[B1WC] PNO (space group Cc): calculated min. direct gap = 7.109 eV
[hybrid DFT (HSE06)] AlB2N3 (space group Cm), at 12 GPa: calculated min. direct gap = 4.549 eV
[hybrid DFT (HSE06)] Au2HgSnSSe3 (space group Cm) (remark: doubtful: the k-points may have missed a band edge, or a crossing of bands): calculated min. direct gap = 0.290 eV
[DFT-PBEsol] In3Ga2P3As2 (space group Imm2), +2% biaxial (001) strain at constant perpendicular cell length (remark: doubtful: the gap is so narrow that the bands may be crossed or inverted): calculated min. direct gap = 0.138 eV
[B1WC] Mg2SiGeAs4 (space group I-4): calculated min. direct gap = 1.927 eV
[GW (G0W0@HSE06)] zinc-blende ZnS (space group F-43m), +2% biaxial strain in the (110) plane: calculated min. direct gap = 3.641 eV [expt.: unstrained ZnS (sphalerite, F-43m): band gap 3.54 eV (298 K)]
[PBE0] RbNaZn2Sb2 (rubidium sodium zinc antimonide) (space group P-3m1), with the lattice vectors of RbNaZn2As2: calculated min. direct gap = 1.876 eV
[DD-r2SCANH] wurtzite ZnO (space group P63mc): calculated min. direct gap = 3.278 eV [expt.: band gap 3.2 eV (wurtzite)]
[AM05] IrGaS (iridium gallium sulfide) (space group Pmn21): calculated min. direct gap = 0.916 eV
[r2SCAN0] BiAsO4 (space group I41/a), -1% equibiaxial strain in (110): calculated min. direct gap = 5.575 eV
[r2SCANh] AlB4N3P2 (space group R3m), -2% equibiaxial strain in (0001): calculated min. direct gap = 2.058 eV
[hybrid DFT (HSE06)] intermetallic LiZrPtGa (space group F-43m), +4.5% equibiaxial strain in (001): calculated min. direct gap = 2.027 eV
[DFT (r2SCAN)] CsAcSeTe (space group R3m), uniaxially strained by -1.6% along [0001]: calculated min. direct gap = 2.656 eV
[hybrid DFT (HSE06)] intermetallic CsKAuBi (space group Ama2): calculated min. direct gap = 1.421 eV
[hybrid DFT (HSE06)] Sb2S2Te (space group R3m): calculated min. direct gap = 1.049 eV
[HISS] BeAlB (beryllium aluminum boride) (space group F-43m) (remark: doubtful): calculated min. direct gap = 3.235 eV
[DD-r2SCANH] MgV2O6 (magnesium vanadium oxide) (space group C2/m), +1.6% biaxial (001) strain at constant perpendicular cell length (remark: doubtful: this method may have relaxed the cell to another structure than the given one): calculated min. direct gap = 5.457 eV
[HISS] orthorhombic MgSiN2, +0.75% equibiaxial strain in (100): calculated min. direct gap = 6.836 eV [expt.: MgSiN2 (Pna21): smallest direct gap 6.35 eV (film, optical transmittance)]
[DFT (r2SCAN)] CsKH2 (space group R3m), on the lattice of RbKH2: calculated min. direct gap = 3.131 eV
[DD-r2SCANH] KVBr6 (potassium vanadium bromide) (space group C2/m): calculated min. direct gap = 1.297 eV
[DFT (r2SCAN)] Mg3ZnO4 (space group Pm-3m), +2% biaxial strain in the (001) plane, other dimensions held: calculated min. direct gap = 3.926 eV
[RS-DDH] MgZn2O3 (magnesium zinc oxide) (space group I-4m2), +2% equibiaxial strain in (001): calculated min. direct gap = 3.700 eV [expt.: MgZn2O3 (alloy, P63mc): band gap 3.99 eV (film, optical transmission)]
[DFT (r2SCAN)] CsBeAs (cesium beryllium arsenide) (space group P-6m2): calculated min. direct gap = 1.314 eV
[r2SCAN+D3(BJ)] ZrTi2Se6 (space group R-3), +4.5% biaxial strain in the (0001) plane (remark: doubtful: the gap is so narrow that the bands may be crossed or inverted): calculated min. direct gap = 0.236 eV